DFT results

RhIr6Al (Fm-3m) / r2SCAN meta-GGA / ΔH_f -0.24 eV atom⁻¹
tetragonal Pt2NiGa intermetallic (P4/mmm), spin-unpolarized / r2SCAN meta-GGA / calculated bandgap energy 0.00 eV
aluminum contact to the (110) face of silicon through a spacer of AlP 3 planes thick / DFT (PBEsol) / midgap state density (log10) 13.17 per eV and cm² / W_sep 2.05 J m⁻² / index of interface behaviour S 0.12
molybdenite (molybdenum disulfide) (P6_3/mmc) / r2SCAN+rVV10 / crystallographic density D_x 4.90 g/cc / energy relative to competing phases -259 meV atom⁻¹ / cohesive energy E_c 5.04 eV atom⁻¹; vs measured: density 4.92 g/cm³ (molybdenite), cohesive energy 5.13 eV per atom (heats of formation)
F–Si–Si–Br surface dimer under +2% strain / r2SCAN ΔSCF with a full core hole / right-atom Si 2p BE shift 0.65 eV
SnAs2O7 (R-3), (01-12) surface / band alignment in G0W0 (on r2SCAN's bands) / quasiparticle ionisation energy (IE) from G_0W_0 10.17 eV / E_vac − E_CBM (G0W0, most stable face) 4.29 eV
DyVO4 (P6222) / DFT (PBEsol) / crystallographic density D_x 4.92 g/cc
triclinic NbOCl2F (P-1) / r2SCAN+rVV10 / cell volume per atom 21.4 Å3/atom
tetragonal ThAl2Si2 (thorium aluminum silicide) (I4/mmm) / r2SCAN meta-GGA / ΔH_f -0.34 eV atom⁻¹
Ba in a 10 nm thick Al9Ga12In15N36 layer / drift-diffusion with HSE06 capture coefficients and radiative matrix elements / log10 of the internal quantum efficiency (IQE) at 10 A/cm² 0.239 %
cubic YPt intermetallic (Pm-3m) / DFT (PBE) / crystallographic density D_x 11.00 g/cc / energy relative to competing phases 68 meV atom⁻¹ / cohesive energy E_c 6.06 eV atom⁻¹ / density of states at the Fermi energy 0.54 per eV per atom
Si: the Si(001) surface with 1 B, 2 Cl and 3 Si added, structure 4dcfb8 / r2SCAN meta-GGA / energy change from the start -3.04 eV
cubic TbNi4Zn intermetallic (F-43m) / r2SCAN meta-GGA (remark: 4f levels left out) / calculated bandgap energy 0.00 eV
hexagonal copper(II) sulfide / r2SCAN meta-GGA / ΔH_f -0.28 eV atom⁻¹; vs measured: formation enthalpy -53.1 kJ/mol (298 K)
chalcopyrite silver aluminum selenide / HSE06 hybrid DFT / calculated bandgap energy 2.34 eV; vs measured: band gap 2.55 eV
hexagonal Tb2Al3C3H2 (P6_3/mmc) / r2SCAN meta-GGA / crystallographic density D_x 5.94 g/cc / energy relative to competing phases 24 meV atom⁻¹ / density of states at the Fermi energy 0.15 per eV per atom